{"compound": "zinc-blende BeSe", "space_group": "F-43m", "method": "r2SCAN meta-GGA", "Debye mean of the sound speeds [km/s]": 4.02, "highest sound speed in any direction [km/s]": 6.40, "lowest sound speed in any direction [km/s]": 3.12, "acoustic impedance of a polycrystal [MRayl]": 25.7, "least lattice thermal conductivity at 300 K by Cahill's model [W/(m K)]": 0.97}
{"compound": "ferroelectric NaNO2", "observed": "optical gap 3.14 eV (293.15 K, optical absorption edge)", "method": "HSE06 hybrid DFT", "calculated least direct gap [eV]": 4.59}
{"compound": "monoclinic BeSnAsP", "space_group": "Cc", "method": "r²SCAN+rVV10", "bulk modulus [GPa]": 75}
{"compound": "orthorhombic Hf3ZnN", "space_group": "Cmcm", "method": "r²SCAN+rVV10", "formation energy [eV per atom]": -1.02}
{"compound": "RuAs4", "space_group": "C2221", "method": "r2SCAN meta-GGA", "net magnetic moment [μB per atom]": 0.00}
{"compound": "monoclinic Mg2CdSe3", "space_group": "Cc", "method": "r2SCAN meta-GGA", "bulk modulus [GPa]": 50}
{"compound": "orthorhombic RePt2", "space_group": "Immm", "method": "r2SCAN meta-GGA", "formation energy [eV per atom]": -0.11}
{"compound": "monoclinic CuZnGaSe3", "space_group": "Cm", "method": "r2SCAN meta-GGA", "bulk modulus [GPa]": 67}